Computed values

| formula | space group | case | functional | remark | result | lab value |
|---|---|---|---|---|---|---|
| Mg₅CdHfO₈ | #71 | - | r²SCAN+D3(BJ) | doubtful | hole effective mass (harmonic mean over directions) 1.541 mₑ | - |
| MgInBr₂Cl | #123 | - | vdW-DF | - | theoretical energy gap 2.91 eV | - |
| Ge3S5Te | P31m | - | MACE-MPA-0 (machine-learned potential) | doubtful: it includes the strain energy of another functional's geometry | formation enthalpy -0.13 eV/atom | - |
| SrHOI | #186 | - | optB88-vdW | - | theoretical smallest direct gap 3.498 eV | - |
| InGaAl₂P₄ | #160 | - | SevenNet-0 (machine-learned potential) | - | average volume per atom 22.1 A^3/atom | - |
| delafossite CoPdO₂ | - | - | r²SCAN+rVV10 | - | theoretical energy gap 0.00 eV | band gap = 0 eV (delafossite, metallic, no gap) |
| Mo₂Ru₃Ni | #156 | +1.5% shear deformation between [11-20] and [1-100] | r²SCAN | without LO-TO splitting | ω_max(Γ) 250 1/cm | - |
| BaSr₂W₂O₉ | #160 | - | GGA-PBEsol | - | formation enthalpy -2.75 eV/atom | - |
| MgSn₂ | #189 | cell parameters taken from MgIn₂ | r²SCAN | - | theoretical energy gap 0.00 eV | - |
| SrMg3S4 | Cmmm | - | HSE | - | theoretical smallest direct gap 3.441 eV | - |
| Hf3MoC4 | Pm-3m | - | PET-OMAD-S (machine-learned potential) | - | longitudinal sound speed in the polycrystalline material 6.168 km s⁻¹; speed of sound (shear waves, polycrystal) 3.639 km s⁻¹; θD^el 529.7 K | - |
| MgAs₂ | #98 | - | mBEEF | - | average volume per atom 24.1 A^3/atom | - |